DFT results

Formula	Symmetry	System	Method	Remark	Result	measured
half-Heusler FeTaSb	-	-	DFT-PBE	-	Poisson's ratio (Voigt–Reuss–Hill average) 0.283; speed of sound (longitudinal, polycrystalline) 5.085 km s⁻¹; polycrystalline transverse sound velocity 2.799 km s⁻¹; Debye temperature derived from elastic moduli 357.2 K	-
2H-SiC	P63mc	-	PBEsol+D3	-	calculated minimum direct band gap 3.884 eV	SiC (3C, F-43m): smallest direct gap = 6.0 eV (298 K)
B2 MnZn	Pm-3m	-2.4% biaxial strain in the (001) plane	DFT-PBE	-	average volume per atom 14 Å³/atom	unstrained MnZn (Pm-3m): volume = 14.47 Å³/atom (diffraction)
triclinic Sn3SeO6	P-1	-1.6% biaxial strain parallel to (001)	DFT (LDA)	-	conduction-band effective mass 0.69 m₀	-
cubic AgNi3N	Pm-3m	-	DFT (LDA)	-	DOS within ~0.4 eV of E_F 0.915 states/eV per atom	-
trigonal Al3As2Sb	P3m1	-	PBEsol+D3(BJ)	doubtful: it includes the strain energy of another functional's geometry	ΔE_f -0.2 eV per atom	-
W2V2S7Se	Pm	-	rev-vdW-DF2	-	average volume per atom 18 Å³/atom	-
CoNiSi4	C2/m	-1.6% biaxial strain in the (001) plane	DFT (LDA)	-	DOS within ~0.4 eV of E_F 0.180 states/eV per atom	-
orthorhombic ordered Ge0.5Si0.5O2	Cmmm	+1.12% shear deformation between [001] and [100]	rigid-ion Morse (force field)	-	lowest ω_opt(Γ) (< 0 if imaginary) 189.2 cm⁻¹	-
C15 Mo2Zr	-	under uniaxial strain of +1.6% in the [110] direction	DFT-r2SCAN	-	calculated E_g 0.0 eV	unstrained Mo2Zr (Laves, Fd-3m): band gap = 0 eV (a metal, no gap)
As2Te2ClI	P3m1	-	DFT-HSE06	-	calculated E_g 1.1 eV	-
hexagonal PbLiSi	P63/mmc	-	DFT-r2SCAN	without LO-TO splitting	ω_max(Γ) 307 cm⁻¹	-
rhombohedral silver nitrate	R-3c	-	HSE06@PBE	-	calculated minimum direct band gap 3.224 eV	-
Sr3Ni2O5	Immm	-2.4% biaxial strain in the (100) plane	rigid-ion Morse (force field)	doubtful: it relaxed to a cell whose proportions differ from the given one's by over 8%	average volume per atom 14 Å³/atom	-
orthorhombic copper(I) telluride	Imm2	-	DFT-r2SCAN	doubtful: it includes the strain energy of another functional's geometry	ΔE_f 0.1 eV per atom	Cu2Te (phase not stated): formation enthalpy = -10 kcal/mol (298 K)
SiSn	R-3m	+2% biaxial strain in the (11-20) plane, other dimensions held	GFN1-xTB (tight binding)	-	strain energy 10.06 meV/atom; average in-plane normal stress (+ tensile, − compressive) 2.779 GPa	-